LDA predicts that the (101) face of vanadium diantimonide (space group I4/mcm, #140) (10.5 Å slab) has a vacuum work function of 4.50 eV.

PBE gives the (100) face of Co2NiSi6 (space group I4/mmm, #139) (5.7 Å slab) a vacuum work function of 4.86 eV.

PBE predicts that the (100) face of TaRuN (space group P4/nmm, #129) (6.0 Å slab) has a vacuum work function of 4.24 eV.

vdW-DF gives the (010) face of ordered Hf0.2Zr0.8N (space group Immm, #71) (6.8 Å slab) a vacuum work function of 2.09 eV.

PBEsol predicts that the (100) surface of CoCuAl2 (space group Pmn21) (6.2 Å film) has a vacuum work function of 4.76 eV.

rev-vdW-DF2 predicts that an isolated sheet of CoC2N2S2 (space group C2/m, #12) (1-layer) has a vacuum work function of 4.83 eV.

LDA gives a (10-10) thin film of palladium ditelluride (t ≈ 10 Å, outermost Te atoms replaced with S) a vacuum work function of 5.70 eV.

WC gives the (10-10) face of AuCuSn2 (space group P-3m1, #164) (14.7 Å slab) a vacuum work function of 4.17 eV.

r2SCAN+rVV10 predicts that the (111) face of elemental silver (12.0 Å slab) has a vacuum work function of 4.48 eV. Measurements on the (111) surface of Ag (Fm-3m) find a work function of 4.5 eV (single crystal, (111) face, 298 K, UPS secondary electron cutoff).

PBE gives the (110) face of LaPtGe (space group I41md, #109) (6.1 Å slab) a vacuum work function of 3.52 eV.

PBEsol gives the (100) face of AgCuPdSn (space group Pmn21, #31) (9.0 Å slab) a vacuum work function of 4.65 eV.

PBEsol gives the (111) surface of HfRh3 (space group Pm-3m) (6.7 Å film) a vacuum work function of 4.79 eV.

WC gives the (0001) face of rhombohedral bismuth (space group R-3m, #166) (11.6 Å slab) a vacuum work function of 4.06 eV. When Bi (R-3m) is measured, the work function is 4.22 eV (relatively uncertain, photoemission).

r2SCAN predicts that the (001) face of selenium monosulfide (space group P4/mmm, #123) (8.2 Å slab) has a vacuum work function of 5.30 eV.

r2SCAN gives the (010) face of nickel trialuminide (space group C2/m, #12) (5.6 Å slab) a vacuum work function of 4.44 eV.

LDA gives a (11-20) film of HfWC (about 8 Å thick, with Ta for the outermost Hf) a vacuum work function of 4.14 eV.

LDA predicts that a sheet of tetragonal FeTe (space group P4/nmm) (2 layers) has a vacuum work function of 4.42 eV. Experiment gives FeTe (P4/nmm) a work function of 4.43 eV (film, 10 layers, (001) face, UPS).

r2SCAN predicts that the (001) surface of CaAg (space group Cmcm) (18.3 Å film) has a vacuum work function of 3.05 eV.

PBE gives the (100) face of Li2AuNiO4 (space group I-4m2, #119) (8.6 Å slab) a vacuum work function of 5.04 eV.

WC gives the (101) face of φ-AgIn2 (11.2 Å slab) a vacuum work function of 3.89 eV.

LDA predicts that an isolated sheet of HfSnSe2Te2 (space group Pm, #6) (2L) (remark: doubtful) has a vacuum work function of 5.20 eV.

PBE predicts that the (11-20) face of manganese antimonide (space group P63/mmc, #194) (6.0 Å slab) has a vacuum work function of 4.15 eV.

PBE predicts that the (010) face of MnVP2 (space group Pmn21, #31) (15.8 Å slab) (remark: doubtful) has a vacuum work function of 4.58 eV.

revPBE predicts that the (001) face of Li4RhH4 (space group I4/m, #87) (8.0 Å slab) has a vacuum work function of 2.86 eV.

r2SCAN gives the (11-20) face of hexagonal close-packed yttrium (7.2 Å slab) a vacuum work function of 2.98 eV. Measurements on Y (hcp, P63/mmc) find a work function of 3.1 eV (polycrystal).

PBEsol gives an isolated sheet of ordered Zr0.5Ti0.5Se2 a vacuum work function of 5.37 eV.

revPBE predicts that the (10-10) face of Ti3CN2 (space group P-3m1, #164) (10.4 Å slab) has a vacuum work function of 3.39 eV.

PBEsol predicts that the (10-10) face of anti-NiAs-type niobium mononitride (10.3 Å slab) has a vacuum work function of 3.62 eV. Experimentally, NbN (phase not stated) has a work function of 3.92 eV.

RPBE gives the (111) face of CaF2-type platinum dialuminide (10.2 Å slab) a vacuum work function of 4.09 eV.

r2SCAN predicts that the (111) surface of L12 Fe3Pd (space group Pm-3m) (6.5 Å film) has a vacuum work function of 4.69 eV.

r2SCAN predicts that the (110) face of Ti2Ag (space group I4/mmm, #139) (8.1 Å slab) has a vacuum work function of 3.86 eV.

WC predicts that the (001) face of ordered In0.5Ga0.5Bi (space group P-4m2, #115) (4.8 Å slab) (remark: doubtful) has a vacuum work function of 4.42 eV.